At the DD-RSH-CAM level, a phosphorus dopant on a nitrogen site (P_{N}) in NH₄At (space group P4̄3m, #215) (1 in 8) shows a calculated widest gap in the density of states around E_F of 4.488 eV and a calculated energy separation between the highest filled and lowest empty states of 4.488 eV.

According to DFT-r2SCAN, a neutral Zn vacancy in Cd3ZnS2Te2 (space group Pm) (32-atom cell) has a calculated widest gap in the density of states around E_F of 1.064 eV and a calculated energy separation between the highest filled and lowest empty states of 0.000 eV.

At the B3PW91 level, UPb2TeO8 (space group P21/c) shows a calculated widest gap in the density of states around E_F of 3.701 eV and a calculated energy separation between the highest filled and lowest empty states of 3.701 eV.

At the DFT-HSE06 level, a barium dopant on a niobium site (Ba_{Nb}) in Cu₃Nb₂O₈ (space group P1̄, #2) (1 in 4) (remark: not the ground state) shows a calculated widest gap in the density of states around E_F of 2.106 eV, a calculated energy separation between the highest filled and lowest empty states of 2.106 eV, a total magnetization of the cell of 3 Bohr magnetons and a maximum site-projected spin moment of 0.753 Bohr magnetons. In the lab, Cu3Nb2O8 (P-1) shows a band gap of 2.5 eV (film, 145 nm, 295 K, UV-vis absorption edge).

At the optB86b-vdW+SOC level, Mg₃BN₃ (space group P4/mmm, #123) shows a calculated widest gap in the density of states around E_F of 0.255 eV and a calculated energy separation between the highest filled and lowest empty states of 0.255 eV.

According to DFT-HSE06, a zinc dopant on an aluminum site (Zn_{Al}) (site 1 of 4) in GaAl₂AsSb₂ (space group P3m1, #156) (1 in 16) has a calculated widest gap in the density of states around E_F of 0.585 eV and a calculated energy separation between the highest filled and lowest empty states of 0.000 eV.

At the SCAN0 level, ordered Hg₀.₂₅Zn₀.₇₅Se₀.₆₂₅S₀.₁₂₅Te₀.₂₅ (space group P1, #1) (close pair) shows a calculated widest gap in the density of states around E_F of 1.914 eV and a calculated energy separation between the highest filled and lowest empty states of 1.914 eV.

At the DFT-r2SCAN level, a neutral silver-on-antimony antisite defect (Ag_{Sb}) in RbNaAgSb (space group P2₁/m, #11) (32-atom cell) (remark: doubtful) shows a calculated widest gap in the density of states around E_F of 0.421 eV.